DFT results

We ran PBE+D4 on AuSe$_3$ (P4/mmm, No. 123) and found that its volume per atom is 22 A^3/atom.
We ran Stillinger-Weber (force field) on mercuric sulfide (P6$_3$mc, No. 186) and found that its volume per atom is 25 A^3/atom. Experimentally, HgS (F-43m) has a volume of 25.05 Å³/atom (diffraction).